DFT results

| crystal | space group | system | theory | remark | result | measured |
|---|---|---|---|---|---|---|
| Ru<sub>5</sub>Ir | Amm2, #38 | - | PBEsol | - | mass density 14.37 g/cm^3; mean distance to the closest neighbouring atom 2.635 Å; a 4.264 Å; unit cell dimension b 2.696 Å; lattice parameter c 14.02 Å; mean distance between the ruthenium site and the 12 closest atoms 2.667 Å | - |
| ScBiO<sub>4</sub> | Cmmm, #65 | - | LDA | - | lowest zone-center optical phonon frequency (negative if imaginary) 88.98 cm⁻¹ | - |
| Ca5In4Al | P4/mmm | - | HSE06 | - | E<sub>form</sub> -0.43 eV atom⁻¹ | - |
| Co2NiIn3 | P4/mmm | - | TM | doubtful: it includes the strain energy of another functional's geometry | E<sub>form</sub> -0.04 eV atom⁻¹ | - |
| ZrTiCu | P4/nmm, #129 | - | MS-PBEl | - | calculated energy gap 0.00 eV | - |
| TaPt<sub>2</sub>Se<sub>4</sub>STe | Cm, #8 | - | BLYP | - | D(E) averaged from about 0.2 eV below to about 0.2 eV above E<sub>F</sub> 0.443 states/eV per atom | - |
| M-Nb<sub>2</sub>O<sub>5</sub> | I4/mmm, #139 | - | r2SCAN | - | m<sub>e</sub>* 0.53 m0 | Nb2O5 (α): electron mass 4 m_e (oxygen-deficient, n-type, Seebeck effect) |
| C<sub>12</sub>H<sub>4</sub>I<sub>4</sub>Te<sub>2</sub>S<sub>4</sub> | P-1, #2 | - | rVV10 | - | lowest zone-center optical phonon frequency (negative if imaginary) 22.26 cm⁻¹ | - |
| Bi<sub>2</sub>OS<sub>2</sub> | P4/nmm, #129 | P = 2 GPa | r2SCAN+D3(BJ) | - | V/N 21.1 Å3/atom | - |
| ordered Hg<sub>0.5</sub>Zn<sub>0.5</sub>S<sub>0.5</sub>Se<sub>0.5</sub> | R3m, #160 | - | LDA | - | E<sub>form</sub> -0.50 eV atom⁻¹ | - |
| MnPt<sub>4</sub>CoNi<sub>3</sub> | Imm2, #44 | - | PBEsol | - | largest Ni–ligand distance in the first coordination shell 2.738 Å | - |
| ordered MgSi<sub>0.25</sub>Ge<sub>0.75</sub>P<sub>0.5</sub>As<sub>1.5</sub> | P1, #1 | - | r2SCAN | - | a 6.829 Å; unit cell dimension b 6.869 Å; lattice parameter c 8.338 Å; mass density 3.756 g/cm^3; mean distance to the closest neighbouring atom 2.402 Å; shortest center-to-vertex distance in the As coordination polyhedron 2.358 Å | - |
| ordered SnSi<sub>0.5</sub>Ge<sub>2.5</sub>C | Cm, #8 | biaxial ε<sub>∥</sub> = +1%, (001) plane | r2SCAN | - | V/N 19.9 Å3/atom | - |
| C15 ZrCo<sub>2</sub> | - | biaxial ε<sub>∥</sub> = +0.5%, (001) plane | MACE-MPA-0 (machine-learned potential) | - | strain energy 0.366 meV/atom; average in-plane stress (tensile positive) 0.833 GPa | - |
| FeC6Si2N6 | P-3m1 | - | HSE06 | - | calculated lowest direct bandgap 4.418 eV | - |
| PbZn<sub>2</sub>O<sub>3</sub> | Immm, #71 | - | SevenNet-l3i5 (machine-learned potential) | - | lowest zone-center optical phonon frequency (negative if imaginary) -136.1 cm⁻¹ | - |
| Zr<sub>5</sub>Co<sub>2</sub>SiGe<sub>3</sub> | P3m1, #156 | - | PBEsol | - | mass density 6.819 g/cm^3; mean distance to the closest neighbouring atom 2.640 Å; a 4.306 Å; lattice parameter c 12.43 Å; d<sub>avg</sub> (Zr site to first-shell neighbours) 3.004 Å | - |
| PdSe | P63/mmc | - | LDA | - | bulk modulus 138 GPa | - |
| Cu<sub>5</sub>Ge | C2/m, #12 | - | r2SCAN | - | a 8.098 Å; unit cell dimension b 3.692 Å; lattice parameter c 5.125 Å; mass density 8.964 g/cm^3; mean distance to the closest neighbouring atom 2.519 Å; lattice parameter β (conventional cell) 109.3 deg | - |
| Ti<sub>3</sub>AuIn<sub>2</sub> | P4/mmm, #123 | biaxial ε<sub>∥</sub> = +3%, (001) plane | rMS-RPBEl | - | calculated energy gap 0.00 eV | - |
| ordered Hf<sub>0.5</sub>Ti<sub>0.5</sub>Si<sub>0.5</sub>Ge<sub>0.5</sub> | P2<sub>1</sub>/m, #11 | - | optB88-vdW | - | V/N 16.9 Å3/atom | - |
| TiCl<sub>2</sub> | Fmm2, #42 | - | HSE06+D3 | - | calculated lowest direct bandgap 1.632 eV | - |
| SrRuO<sub>3</sub> | Imma, #74 | - | r2SCAN | - | V/N 12.2 Å3/atom | SrRuO3 (Pnma): volume 12.08 Å³/atom (diffraction) |
| FeGe<sub>2</sub> | P4/mmm, #123 | AFM stacking of FM (001) layers | AM05 | - | net magnetic moment μ 0.00 Bohr magnetons per atom | - |